Computed values

[PBE] Cd₃Hg₂Zn₂Te₇ in R3m, +2.25% biaxial strain in the (0001) plane: strain energy = 6.698 meV per atom, average of the two in-plane principal stresses (tension taken as positive) = 1.419 GPa
[LDA] LiAuF₆ in R3̄, -0.8% biaxial strain in the (0001) plane: calculated energy gap = 2.06 eV
[LDA] In8Te3Se3S2 in P3m1: average volume per atom = 29.8 A^3/atom
[PBE] cubic perovskite KZnF₃, -1.6% uniaxial strain along [001]: average volume per atom = 14.0 A^3/atom [measured: unstrained KZnF3 (Pm-3m): volume = 13.29 Å³/atom (diffraction)]
[HSEsol] ordered Ge₀.₆Si₀.₄ in R3̄m, +2.4% biaxial strain in the (0001) plane: calculated energy gap = 0.68 eV [measured: Ge0.6Si0.4 (alloy, amorphous): optical gap = 1.41 eV (film, hydrogenated alloy)]
[HSE03] TiWO₅ in I4mm: calculated energy gap = 1.76 eV
[HSE06] WS2, sheet: calculated minimum direct band gap = 2.420 eV
[MS2] NbP in P6̄m2, +0.75% biaxial strain in the (0001) plane: density of states N(E) averaged over approximately E_F ± 0.2 eV = 0.224 states/eV per atom, mean carrier speed at the Fermi energy = 3.488 10⁵ m/s
[PBE+D3(BJ)] NiPS₃ in C2/m, +3.6% uniaxial strain along [010] (remark: not the ground state): maximum first-shell bond length around sulfur = 2.060 Å, mean transverse strain ε_trans = -0.814 %
[LDA] InF₃ in Pm3̄m, -3.6% biaxial strain in the (001) plane: average electron effective mass = 0.43 m₀
[MACE-MPA-0 (machine-learned potential)] Zr2TiSiO8 in Cmmm, -2% uniaxial strain along [100]: average volume per atom = 11.1 A^3/atom
[r²SCAN] LiSrV₂F₁₁ in I4/m: magnetic moment per atom = 0.00 Bohr magnetons per atom
[PBEsol] K₂MgHfO₄ in C2/m, +2% uniaxial strain along [001]: strain energy = 2.334 meV per atom, tension-positive uniaxial stress = 2.929 GPa
[MEAM (force field)] Ti in Fm-3m: average volume per atom = 17.6 A^3/atom [measured: Ti (P63/mmc): volume = 17.64 Å³/atom (diffraction)]
[GLLB-SC] Na3SbS4 in I-43m, at 0.5 GPa: direction-averaged hole mass m_h (harmonic mean) = 1.079 m₀
[PBE+U] Cu2O in Pn-3m, +1.5% uniaxial strain along [111]: lowest zone-centre optic mode frequency (negative when imaginary) = 57.18 cm-1
[PBEsol] Hf₂CdP₂ in P4mm, at 10 GPa: average volume per atom = 20.8 A^3/atom
[WC] Co3GaN in Pm-3m, on the lattice of Cr3GaN: magnetic moment per atom = 0.55 Bohr magnetons per atom
[PBEsol] GeSb₂Te₄ in R3̄m, -0.75% uniaxial strain along [1-100]: calculated energy gap = 0.00 eV
[PBEsol] SnPtS₄ in P3̄m1: average electron effective mass = 0.41 m₀
[PBEsol] TiSi in Cmmm, -1.6% biaxial strain in the (010) plane: average volume per atom = 14.0 A^3/atom
[PBEsol] FeCoB₂ in Pmc2₁, -3.6% biaxial strain in the (001) plane: average volume per atom = 7.4 A^3/atom
[HSE06@PBE] ordered WSe₁.₅Te₀.₅, freestanding sheet, -1.5% uniaxial strain in its plane, at right angles to a shortest lattice vector (remark: doubtful): ionisation energy = 5.30 eV
[revPBE] TaNbV₂O₁₀ in Pm: average electron effective mass = 1.34 m₀
[PBE] Y₂ScInN₄ in C2/m, +2% biaxial strain in the (100) plane (remark: without LO-TO splitting): maximum zone-center phonon frequency (no LO-TO splitting) = 532 cm-1
[PBE] NaAgSn in P63/mmc: calculated energy gap = 0.00 eV
[PBE] ordered Hf₀.₇₅Zr₀.₂₅O₂ in Pm3̄m (remark: doubtful: it includes the strain energy of another functional's geometry): formation enthalpy = -3.49 eV per atom
[GW (G0W0 from PBE)] 1T-HfS2 in P-3m1, +1% uniaxial strain along [11-20]: calculated energy gap = 1.81 eV [measured: HfS2 (P-3m1): band gap = 1.96 eV (n-type)]
[PBE+U] Co₄VGeO₈ in P1: formation enthalpy = -1.72 eV per atom
[PBE] AuCuSnBi in P3m1, -1% biaxial strain in the (11-20) plane: lattice parameter along the a axis = 4.426 Å, unit-cell parameter c = 5.319 Å, density = 10.71 g cm⁻³, average distance from each atom to its closest neighbor = 2.723 Å, minimum first-shell distance around Cu = 2.607 Å, maximum first-shell bond length around copper = 2.858 Å
[r²SCAN] purple plague (AuAl₂), -0.5% uniaxial strain along [111]: density of states N(E) averaged over approximately E_F ± 0.2 eV = 0.294 states/eV per atom, mean carrier speed at the Fermi energy = 11.18 10⁵ m/s, strain energy = 0.228 meV per atom, tension-positive uniaxial stress = -0.783 GPa
[PET-OMat-S (machine-learned potential)] Ti₂Ta₂Al₅Ni in P4mm: formation enthalpy = -0.39 eV per atom